DFT results

When As10In11Sb2Zn (Fmm2) is calculated with HSE06 hybrid DFT, the theoretical largest spacing between adjacent energy levels near the Fermi level is 0.254 eV and the theoretical energy gap between occupied and unoccupied states is 0.000 eV.

When Ba substituting for Cs in CsTlIn2I4 (P2/m) (1 in 4) is calculated with HSE06 hybrid DFT (remark: doubtful: the k-mesh, or the interpolation on it, may be too coarse), the theoretical largest spacing between adjacent energy levels near the Fermi level is 2.608 eV.

When barium substituting for potassium in BrF4K (I4/mcm) (1-in-4 replacement) is calculated with HSE06 hybrid DFT, the theoretical largest spacing between adjacent energy levels near the Fermi level is 2.554 eV, the theoretical energy gap between occupied and unoccupied states is 0.000 eV, the total magnetic moment per cell is 1 μ_B and the largest on-site spin moment is 0.196 μ_B.

We ran GW (G0W0@r²SCAN) on tellurium substituting for iodine in H4I2MgO2 (C2/m) (1-in-6 replacement) and found that its theoretical largest spacing between adjacent energy levels near the Fermi level is 2.489 eV and its theoretical energy gap between occupied and unoccupied states is 2.284 eV.

We ran DFT-LDA on a neutral copper interstitial defect in Al2GaIn3P6 (Cm) (36 atoms/cell) and found that its theoretical largest spacing between adjacent energy levels near the Fermi level is 0.879 eV and its theoretical energy gap between occupied and unoccupied states is 0.000 eV.

We ran HSE06 hybrid DFT on fluorite CaF2 and found that its theoretical largest spacing between adjacent energy levels near the Fermi level is 9.493 eV and its theoretical energy gap between occupied and unoccupied states is 9.493 eV. Measurements on it find a band gap of 12.5 eV.

We ran HSE06 hybrid DFT on bismuth substituting for magnesium in BaH4Mg (Cmcm) (1-in-8 replacement) (remark: doubtful) and found that its theoretical largest spacing between adjacent energy levels near the Fermi level is 0.882 eV.

When a neutral missing indium atom (site 4 of 4) in ordered In2S1.5Se1.5 (Cm) (30 atoms/cell) is calculated with HSE06 hybrid DFT, the theoretical largest spacing between adjacent energy levels near the Fermi level is 1.093 eV, the theoretical energy gap between occupied and unoccupied states is 1.093 eV, the total magnetic moment per cell is 1 μ_B and the largest on-site spin moment is 0.436 μ_B.

When Br6CdNa2Sn (R3) is calculated with PBE0, the theoretical largest spacing between adjacent energy levels near the Fermi level is 3.672 eV and the theoretical energy gap between occupied and unoccupied states is 3.672 eV.

We ran RS-DDH on neutral antisite aluminum on the indium sublattice (5-fold site) in ordered In1.5Al0.5O3 (P-6m2) (30 atoms/cell) and found that its theoretical largest spacing between adjacent energy levels near the Fermi level is 3.581 eV and its theoretical energy gap between occupied and unoccupied states is 3.581 eV.

When an ultrathin sheet of ordered W0.4Mo0.6S1.8Se0.2 is calculated with HSE06 hybrid DFT, the theoretical largest spacing between adjacent energy levels near the Fermi level is 2.225 eV and the theoretical energy gap between occupied and unoccupied states is 2.225 eV.

When ruthenium substituting for magnesium in chalcopyrite MgP2Si (I-42d) (1-in-10 replacement) is calculated with r2SCAN meta-GGA, the theoretical largest spacing between adjacent energy levels near the Fermi level is 0.709 eV and the theoretical energy gap between occupied and unoccupied states is 0.709 eV. In the lab, undoped MgP2Si (chalcopyrite, I-42d) shows a band gap of 2.34 eV (UV-vis-NIR transmittance).